BiO2 (C2/c): calculated and measured properties

Band gap. Calculations give 0.97 eV with GGA-PBE, 1.17 eV with PBEsol+D3(BJ), 3.23 eV with HISS, 1.64 eV with r²SCAN, 2.67 eV with DD-r2SCANH, 1.18 eV with GGA-PBEsol, 1.06 eV with optB86b-vdW, 2.51 eV with G0W0 with spin-orbit coupling, 1.65 eV with r2SCAN+D3(BJ), 1.07 eV with vdW-DF3-opt1, 2.39 eV with GW (G0W0 from r2SCAN), 2.35 eV with HSE, 1.09 eV with DFT-LDA and 2.85 eV with GW (G0W0 from HSE06). In the lab it is 2.0 eV (optical gap, monoclinic, powder, UV-Vis diffuse reflectance).

Volume. Calculations give 13.74 Å³/atom with HSEsol, 13.92 Å³/atom with DFT-LDA, 13.99 Å³/atom with r2SCAN+U+rVV10, 14.16 Å³/atom with vdW-DF3-opt1, 13.64 Å³/atom with HSE06+D3, 15.76 Å³/atom with GGA-PBE, 14.13 Å³/atom with GGA-PBEsol, 13.99 Å³/atom with r2SCAN+rVV10, 14.9 Å³/atom with HSE, 14.29 Å³/atom with r²SCAN, 14.86 Å³/atom with SevenNet-l3i5 (machine-learned potential), 14.15 Å³/atom with vdW-DF-cx, 14.24 Å³/atom with PET-MAD-S 1.6 (machine-learned potential) and 14 Å³/atom with HISS. In the lab it is 13.98 Å³/atom (diffraction).